{"formula": "orthorhombic TbCrO3", "xc": "DFT-PBE", "remark": "4f moments left out", "net moment [μB per atom]": 0.00}
{"formula": "tetragonal Sr(O2)2", "sg": "No. 140", "xc": "DFT-r2SCAN", "energy of formation [eV per atom]": -1.06}
{"formula": "hexagonal UPdSn", "sg": "No. 186", "xc": "DFT-r2SCAN", "volume [Å³ per atom]": 23.0}
{"formula": "Cd2P3I", "sg": "C2/c", "xc": "DFT-r2SCAN", "volume [Å³ per atom]": 24.2, "expt.": "Cd2P3I (Cc): volume = 23.74 Å³/atom (diffraction)"}
{"formula": "rocksalt MgSe", "xc": "HSEsol", "net moment [μB per atom]": 0.00}
{"formula": "tetragonal AgCd2GaO4", "sg": "No. 121", "xc": "DFT-HSE06", "volume [Å³ per atom]": 15.0}
{"formula": "rhombohedral LiBe2MoO4", "sg": "No. 166", "xc": "r²SCAN+U", "density [g/cm³]": 4.33}
{"formula": "hexagonal TaMnP", "sg": "No. 189", "xc": "DFT-r2SCAN", "largest atomic moment [μB]": 2.43, "magnetisation [T]": 0.21, "size of the spin polarisation at Fermi level [%]": 6, "lead of parallel spins over the best other order [meV per magnetic atom]": -147}
{"formula": "orthorhombic LiAlH4", "sg": "No. 30", "xc": "DFT-r2SCAN", "volume [Å³ per atom]": 8.4, "expt.": "LiAlH4 (P21/c): volume = 11.47 Å³/atom (diffraction)"}
{"formula": "Cu6S5", "sg": "P-3m1", "xc": "DFT-r2SCAN", "largest atomic moment [μB]": 0.26, "magnetisation [T]": 0.08, "size of the spin polarisation at Fermi level [%]": 42, "lead of parallel spins over the best other order [meV per magnetic atom]": 6}
{"formula": "tetragonal K2V4F13", "sg": "No. 139", "xc": "DFT-r2SCAN", "computed least direct gap [eV]": 0.43}
{"formula": "chalcopyrite CuBSe2", "xc": "r²SCANh", "energy of formation [eV per atom]": -0.23}
{"formula": "Nb3Ga2", "sg": "P4/mbm", "xc": "DFT-PBE", "density [g/cm³]": 8.19, "energy above competing phases [meV/atom]": -22, "cohesive energy [eV/atom]": 5.61, "states at Fermi level [per eV per atom]": 0.40}
{"formula": "tetragonal LiNb3Ir3Ga3", "sg": "No. 119", "xc": "DFT-r2SCAN", "energy of formation [eV per atom]": -0.58}
{"formula": "tetragonal Hf3Ir2Pt7", "sg": "No. 123", "xc": "DFT-r2SCAN", "energy of formation [eV per atom]": -1.07}
{"formula": "RbYbSe2", "sg": "R-3m", "xc": "r²SCAN+rVV10", "energy of formation [eV per atom]": -1.81}